## PbSnSSe [Pm, #6]
r²SCAN results
electron effective mass m*: 0.21 m_0

## IrBiS [Pca2₁, #29], lead on the bismuth site (PbBi), 1 in 8
r2SCAN+SOC results
calculated largest energy gap near the Fermi level: 0.555 eV
calculated E_gap (HOMO-LUMO): 0.000 eV

## H₄MnO₂Cl₂ [C2/m, #12]
r2SCAN+D3(BJ) results
remark: not the ground state
unit-cell parameter a: 7.210 angstrom
cell length b: 8.580 angstrom
c-axis length: 3.655 angstrom
volumetric mass density: 2.398 g/cm3
mean nearest-neighbor separation: 1.372 angstrom
β (conventional cell): 97.63 °
lab value: a = 7.406, b = 8.803, c = 3.688 Å (298 K, X-ray powder diffraction, on the paper's own axes), density = 2.272 g/cm³ (pycnometry)

## Nb₄SiC₂P [P6̄m2, #187], germanium on the silicon site (GeSi), 1 in 4
r²SCAN results
unit-cell parameter a: 3.284 angstrom
c-axis length: 11.85 angstrom
mean dopant-site bond length (CN = 6): 2.673 angstrom
ΔV/V (per-atom volumes): 0.362 %

## SrSn₂Te₃ [Pmc2₁, #26], indium on the tin site (InSn) (6-fold site), 1 in 8
PBEsol results
substitution energy: 0.1 eV

## stannite-type Cu₂ZnSnSe₄, tellurium on the copper site (TeCu), 1 in 8
r²SCAN results
unit-cell parameter a: 5.745 angstrom
c-axis length: 11.52 angstrom
mean dopant-site bond length (CN = 4): 2.871 angstrom
ΔV/V (per-atom volumes): 2.728 %

## BaAg₃Te₃ [R3̄, #148], selenium on the tellurium site (SeTe), 1 in 12
r²SCAN results
density of electronic states g(E) within roughly 0.4 eV on either side of the Fermi level: 0.599 states/eV per atom

## RuIr₇ [Fm3̄m, #225], neutral ruthenium monovacancy (VRu), 32-atom cell, Ir-rich
r²SCAN results
formation enthalpy: 1.3 eV

## CsFeCl₄ [Pnma, #62], neutral chlorine self-interstitial (Clᵢ), 24-atom cell, from the pure elements
PBEsol results
formation enthalpy: 0.1 eV

## Al₄CO₄ [Cmc2₁, #36], niobium on the aluminum site (NbAl) (site 3 of 3), 12.5% Nb
HSE06 results
remark: doubtful: differences from other cells or methods may come from unequal k-meshes, smearings or other settings
maximum local spin moment: 0.897 Bohr magnetons

## Ti6ZnAl [Pm-3]
r²SCAN results
unit-cell parameter a: 5.072 angstrom
volumetric mass density: 4.830 g/cm3
mean nearest-neighbor separation: 2.595 angstrom
average distance from Al to its 12 nearest neighbors: 2.840 angstrom

## MgLaAg₂ [P6₃/mmc, #194]
r²SCAN results
ΔE_f: -0.3 eV per atom

## Ni₂PbPtO₆ [R3, #146], neutral nickel monovacancy (VNi) (site 2 of 2), 40-atom cell
r²SCAN results
density of electronic states g(E) within roughly 0.4 eV on either side of the Fermi level: 0.156 states/eV per atom
total magnetization of the cell: 0.029 Bohr magnetons
maximum local spin moment: 1.615 Bohr magnetons

## PdAu₃Cu₂In₃ [P6̄2m, #189]
PBEsol results
lowest optical phonon frequency at Γ (imaginary shown as negative): 39.40 cm-1

## Ta₂VPd₉ [P4/mmm, #123]
r²SCAN results
remark: not the ground state
density of electronic states g(E) within roughly 0.4 eV on either side of the Fermi level: 0.708 states/eV per atom
degree of spin polarisation around E_F: 40.05 %
maximum local spin moment: 2.314 Bohr magnetons

## thortveitite-type Sc₂Ge₂O₇, silver on the germanium site (AgGe), 1 in 6
r2SCAN+D3(BJ) results
calculated largest energy gap near the Fermi level: 3.046 eV
calculated E_gap (HOMO-LUMO): 0.731 eV